DFT results

Formula  Space group  Case  Functional  Remark  Result  observed
trigonal ordered WS0.5Se1.5  P3m1  -  HSE06@PBE  -  calculated Eg 1.37 eV  -
orthorhombic Nb2 O8 Ta1 W1  Pmmm  -  DFT (PBE)  doubtful: it includes the strain energy of another functional's geometry  E_form -2.33 eV atom⁻¹  -
hexagonal ordered In0.5Ga0.5S  P-6m2  -  MACE-MPA-0+D3(BJ) (machine-learned potential)  -  elastic constant C44 11.03 GPa  -
monoclinic Ge2 Hf1 O8 Si1  C2  -  DFT (PBEsol)  -  V/N 17.0 Å³ per atom  -
rhombohedral Li1 Nb1 S3  R3c  biaxial ε∥ = +1%, (0001) plane  DFT (PBE)  doubtful: the result may have an error that comes from the set-up or the analysis  electron band mass 0.61 m_e  -
tetragonal Mo1 O9 Re2  P4/mmm  biaxial ε∥ = +1.5%, (110) plane  DFT-LDA  -  V/N 13.5 Å³ per atom  -
h-BN  P63/mmc  -1% biaxial strain in the (0001) plane  rev-vdW-DF2  -  lowest zone-center optical phonon frequency (negative if imaginary) 34.08 cm^-1  -
ζ-Fe2N-type W2C  -  -  DFT (PBEsol)  -  V/N 12.3 Å³ per atom  -
TiC  P3m1  -  rVV10  -  V/N 11.4 Å³ per atom  TiC (Fm-3m): volume 10.13 Å³/atom (diffraction)
Al2SeS  P-6m2  -  DFT-LDA  -  electron band mass 0.49 m_e  -
rhombohedral ordered Si3.5Ge0.5C3  R3m  -  GFN1-xTB (tight binding)  -  density of electronic states g(E) within roughly 0.4 eV on either side of the Fermi level 0.212 states/eV per atom  -
orthorhombic Fe2 Mn1 Ni7 Pd2  Pmm2  uniaxial ε_[010] = +1.6%, ε⊥ = 0  TPSS  -  density of electronic states g(E) within roughly 0.4 eV on either side of the Fermi level 0.720 states/eV per atom; spin polarization around the Fermi energy -47.76 %; maximum spin magnetic moment on a single atom 3.656 μ_B  -
gamma-Zn3P2O8  P21/c  uniaxial [010] strain of +2%  DFT (PBEsol)  -  E_strained − E_unstrained 0.734 meV per atom; uniaxial stress (+ tensile, − compressive) 1.103 GPa  -
monoclinic Al5 Cu1 Ni2 Ru2  P2/m  uniaxial [001] strain of +2.4%  DFT (PBEsol)  -  density of electronic states g(E) within roughly 0.2 eV on either side of the Fermi level 0.344 states/eV per atom; E_strained − E_unstrained 4.248 meV per atom  -
monoclinic C1 Ge1 Si2  Cm  +2.4% biaxial strain parallel to (010), zero out-of-plane strain  DFT (PBEsol)  -  ⟨dNN⟩ 2.076 angstrom; shortest C–neighbor distance in the first coordination shell 1.913 angstrom; longest center-to-vertex distance in the C coordination polyhedron 2.159 angstrom  -
hexagonal Co6 Ge5 Si1 Zr1  P6mm  at 10 GPa  DFT (PBEsol)  -  density of electronic states g(E) within roughly 0.4 eV on either side of the Fermi level 0.649 states/eV per atom  -